DFT results

MACE-MPA-0 (machine-learned potential) gives LaMn2Li3 (space group P6/mmm, No. 191) (remark: not the ground state) a formation energy of 0.25 eV/atom.
TASK predicts that CuAlCr4S8 (space group F-43m, No. 216) (at 3 GPa) has a largest spin moment on one atom of 3.040 μB. Experimentally, CuAlCr4S8 (F-43m) at ambient pressure has an ordered moment of 2.2 μB (for Cr, 2 K, powder neutron diffraction).
PET-MAD-S 1.6 (machine-learned potential) gives LiYF4 (space group R-3m, No. 166) an elastic constant C44 of 31.65 GPa.
LDA gives ordered Ta0.5Nb0.5N (space group P-6m2, No. 187) (P-6m2 order with 25% unlike pairs) a density of states within about 0.4 eV of the Fermi level of 0.099 states/eV per atom.
PW91 gives A15 Mo3Ga (space group Pm-3n) (+1.5% biaxial strain in the (001) plane) a density of states within about 0.2 eV of the Fermi level of 0.475 states/eV per atom.
PBEsol predicts that Ge2N2O (space group Cmc21) (remark: without LO-TO splitting) has a highest zone-center phonon of 882 cm-1.
PBEsol gives La2Ni7 (space group R-3m, No. 166) (-2% biaxial strain in the (0001) plane) a volume of 14.0 Å³/atom. Experiment gives unstrained La2Ni7 (P63/mmc) a volume of 15.12 Å³/atom (diffraction).
PET-OMAD-S+D3(BJ) (machine-learned potential) gives chalcopyrite BeSnAs2 (-0.5% uniaxial strain along [110]) a volume of 21.1 Å³/atom.
SevenNet-0 (machine-learned potential) gives 51R-SiC (space group R3m) (+1% biaxial strain in the (0001) plane) a volume of 10.7 Å³/atom. Experimentally, unstrained SiC (51-layer polytype, R3m) has a volume of 10.34 Å³/atom (diffraction).
PBE predicts that PtPb4 (space group P4/nbm, No. 125) (at 6 GPa) has a volume of 26.2 Å³/atom. In experiments on PtPb4 (P4/nbm) at ambient pressure, the volume is 26.55 Å³/atom (diffraction).
WC predicts that Sr2Hg4CdIn (space group R-3m, No. 166) has a density of states within about 0.2 eV of the Fermi level of 0.432 states/eV per atom.
SevenNet-0 (machine-learned potential) gives ordered ZnSe0.75Te0.25 (space group P3m1, No. 156) a shear modulus (Hill average) of 18.41 GPa, a Young's modulus (Hill average) of 49.42 GPa, an elastic constant C11 of 77.39 GPa, an elastic constant C12 of 43.44 GPa, an elastic constant C13 of 33.85 GPa and an elastic constant C33 of 92.48 GPa.
HSE06@PBE predicts that HfSiO4 (space group Cmmm, No. 65) (+3% shear strain between [010] and [100]) has a calculated smallest direct gap of 3.794 eV.
r2SCANh predicts that SrCaZrTiO6 (space group P-42c, No. 112) has a calculated band gap of 4.17 eV.
r²SCAN predicts that an isolated sheet of AlCl3 (-1% biaxial strain in its plane) has an energy relative to the unstrained cell of 1.850 meV/atom and a mean in-plane stress, positive in tension of -0.626 N/m.
PET-MAD-S 1.6 (machine-learned potential) gives ordered Zr0.5Ti0.5N (space group P-6m2, No. 187) (+1.5% biaxial strain in the (0001) plane, other dimensions held) an energy relative to the unstrained cell of 9.229 meV/atom and a mean in-plane stress, positive in tension of 8.754 GPa.
r2SCAN+D3(BJ) gives Zr2TiSSe5 (space group Cm, No. 8) (+2% uniaxial strain along [010], other dimensions held) an energy relative to the unstrained cell of 3.383 meV/atom and a uniaxial stress, positive in tension of 2.353 GPa.
PBEsol gives Pb2HfZrO6 (space group P4/mmm, No. 123) a lowest optical phonon at the zone centre (negative if imaginary) of -127.3 cm⁻¹.
r²SCAN gives FeS (space group F-43m, No. 216) (remark: doubtful: it includes the strain energy of another functional's geometry) an energy relative to the P63/mmc structure of -51.03 meV/atom.
WC predicts that Pt (space group Fm-3m) (-1.5% biaxial strain in the (001) plane) has a calculated band gap of 0.00 eV. As measured, unstrained Pt (Fm-3m) has a band gap of 0 eV (a metal, no gap).
revPBE+D3(BJ) gives Lu2O3 (space group R-3c) a calculated band gap of 4.76 eV. When Lu2O3 (Ia-3) is measured, the band gap is 5.5 eV (optical edge).
HSE06@PBE predicts that Mg5ZnS6 (space group C2/m, No. 12) (-2% uniaxial strain along [100]) has a calculated smallest direct gap of 3.219 eV.
PBEsol predicts that Hf3N4 (space group I-43d, No. 220) has a calculated band gap of 1.76 eV. In the lab, Hf3N4 (cubic Th3P4 type, I-43d) shows a band gap of 1.8 eV (nearly direct; spectroscopy combined with theory, soft X-ray spectroscopy).
PBE predicts that SnCSi6 (space group P-42m, No. 111) (+2.25% uniaxial strain along [001]) has a mean transverse strain of -0.612 %.